First-principles data

Calculations on Ca2Rh3As in No. 166 ((0001) biaxial strain, ε = -0.5%) with mBEEF yield a volume of 17.4 A^3/atom.

Calculations on Be5Zr in No. 191 with GGA-PBEsol yield a volume of 10.2 A^3/atom.

Calculations on PtPdAl2 in No. 225 with SevenNet-l3i5 (machine-learned potential) yield a volume of 14.6 A^3/atom.

With r²SCAN, we obtain for Hf2N2Se in No. 71 a volume of 17.3 A^3/atom.

With r²SCAN, we obtain for zinc-blende beryllium sulfide in No. 216 ((110) biaxial strain, ε = -1%) a volume of 14.2 A^3/atom.

Calculations on Ti5Te in Cmmm (at 12 GPa) with PET-OMAD-S (machine-learned potential) yield a volume of 15.5 A^3/atom.

Calculations on TiSe (titanium monoselenide) in No. 194 with GGA-PBEsol yield a volume of 16.5 A^3/atom. Measurements on it find a volume of 17.06 Å³/atom (diffraction).

With PET-OMAD-S+D3(BJ) (machine-learned potential), we obtain for NaLiZnSeS in No. 8 a volume of 18.2 A^3/atom.

Calculations on Sr2PdGa3 in No. 187 with r²SCAN yield a volume of 25.3 A^3/atom.

Calculations on Sn3Pb3Si2 in P3m1 with SCAN+rVV10 yield a volume of 32.3 A^3/atom.

Calculations on CaWO4 (calcium tungstate) in No. 88 with HSE yield a volume of 13.2 A^3/atom. Experiment gives CaWO4 (I41/a) a volume of 13.04 Å³/atom (298 K, diffraction).

With PET-MAD-S 1.6 (machine-learned potential), we obtain for MgScNO in No. 123 (-2.4% [001] uniaxial strain) a volume of 10.4 A^3/atom.

With rVV10, we obtain for HfZrS2Te2 in No. 164 ((0001) biaxial strain, ε = +0.5%) a volume of 27.0 A^3/atom.

Calculations on Li2GeF6 (lithium hexafluorogermanate) in No. 162 with TM yield a volume of 9.5 A^3/atom. As measured, Li2GeF6 (P321) has a volume of 10.48 Å³/atom (diffraction).

Calculations on Rb2AuCuSe2 in No. 12 (-2% [001] uniaxial strain) with r²SCAN yield a volume of 34.0 A^3/atom.

With r²SCAN, we obtain for LaBiO4 in C2/c a volume of 14.9 A^3/atom.

With HSE, we obtain for D019 titanium trialuminide a volume of 15.7 A^3/atom.

With SevenNet-l3i5 (machine-learned potential), we obtain for Sr4As2O in No. 107 a volume of 28.2 A^3/atom.

With HSE, we obtain for Pb3GeSi6 in No. 160 a volume of 25.7 A^3/atom.

With HSE, we obtain for WB2 (tungsten diboride) in No. 166 a volume of 9.1 A^3/atom. Experimentally, WB2 (P6/mmm) has a volume of 8.03 Å³/atom (diffraction).

Calculations on moissanite-6H (silicon carbide) (under an applied pressure of 2.5 GPa) with r²SCAN yield a volume of 10.2 A^3/atom. Experiment gives SiC (6-layer polytype, P63mc) at ambient pressure a volume of 10.36 Å³/atom (diffraction).

Calculations on Sr6Te3S2Se in No. 5 with SCAN+rVV10 yield a volume of 32.7 A^3/atom.

With GGA-PBEsol, we obtain for TiTa2W3 in P2/m a volume of 16.2 A^3/atom.

With PBEsol+D3(BJ), we obtain for CNH6F in No. 160 a volume of 8.0 A^3/atom.